According to PET-MAD-S 1.6 (machine-learned potential), monoclinic IrTe2 (C2/m) has a mean atomic volume of 24.4 Å³ per atom. Measurements on IrTe2 (C2) find a volume of 23.77 Å³/atom (100 K, diffraction).
According to MACE-MPA-0 (machine-learned potential), monoclinic NbYO4 (P2/c) has a mean atomic volume of 12.7 Å³ per atom. In experiments on NbYO4 (C2/c), the volume is 12.22 Å³/atom (diffraction).
According to LDA, cubic Fe (Fm-3m) (remark: doubtful) has a mean atomic volume of 9.6 Å³ per atom. Experiment gives Fe (Im-3m) a volume of 11.64 Å³/atom (10 K, diffraction).
According to rev-vdW-DF2, monoclinic GeAs (C2/m) has a mean atomic volume of 23.4 Å³ per atom.
At the PBEsol level, orthorhombic WTiZrHf2N5 (Imm2) shows a mean atomic volume of 10.7 Å³ per atom.
According to MACE-MPA-0 (machine-learned potential), triclinic BiSbP2O10 (P-1) has a mean atomic volume of 13.8 Å³ per atom.
At the LDA level, orthorhombic Sn3CdO4 (Amm2) shows a mean atomic volume of 16.4 Å³ per atom.
At the rigid-ion Morse (force field) level, monoclinic AlScO3 (C2/m) shows a mean atomic volume of 10.4 Å³ per atom. In experiments on AlScO3 (Pnma), the volume is 9.30 Å³/atom (293 K, diffraction).
According to PBE, orthorhombic NbBi2Li4SbO12 (Imm2) has a mean atomic volume of 15.5 Å³ per atom.
At the PBE level, Zn4Te3Se (P-43m) shows a mean atomic volume of 28.0 Å³ per atom.
According to PET-MAD-S 1.6 (machine-learned potential), ThSc3As4 (Pm-3m) has a mean atomic volume of 23.0 Å³ per atom.
At the PBEsol level, hexagonal CdTe shows a mean atomic volume of 34.4 Å³ per atom. As measured, CdTe (F-43m) has a volume of 34.01 Å³/atom (diffraction).
At the PBEsol level, Co2CuAu3In6 (P2/m) shows a mean atomic volume of 20.0 Å³ per atom.
At the PBEsol level, monoclinic Cr2Ti3N5 (C2/m) shows a mean atomic volume of 8.9 Å³ per atom.
According to MACE-MPA-0 (machine-learned potential), InAl2P3 (P3m1) has a mean atomic volume of 22.5 Å³ per atom.
At the PBEsol level, Pd6SiGe2 (P-6) shows a mean atomic volume of 14.5 Å³ per atom.
At the r2SCAN level, tetragonal InAgTe2 (I-42d) shows a mean atomic volume of 34.1 Å³ per atom. When it is measured, the volume is 33.02 Å³/atom (diffraction).
According to PET-MAD-S 1.6 (machine-learned potential), WIrO4 (Cmmm) has a mean atomic volume of 11.0 Å³ per atom.
According to PET-OMAD-S (machine-learned potential), orthorhombic Li3PS2Se2 (Fmm2) has a mean atomic volume of 20.7 Å³ per atom.
At the MACE-MPA-0 (machine-learned potential) level, tetragonal Cu2SrSb2 (P4/nmm) shows a mean atomic volume of 23.0 Å³ per atom.
According to PBE, CuPt-ordered GaInSb2 (R3m) has a mean atomic volume of 33.3 Å³ per atom.
According to MACE-MPA-0 (machine-learned potential), orthorhombic NiIrSi2 (Pmn2_1) has a mean atomic volume of 13.4 Å³ per atom.
According to MEAM (force field), L12 TiPt3 (Pm-3m) has a mean atomic volume of 15.3 Å³ per atom. In the lab, it shows a volume of 14.80 Å³/atom (diffraction).
According to LDA, HfO2 (P42/nmc) has a mean atomic volume of 10.6 Å³ per atom. Experiment gives HfO2 (P21/c) a volume of 11.53 Å³/atom (diffraction).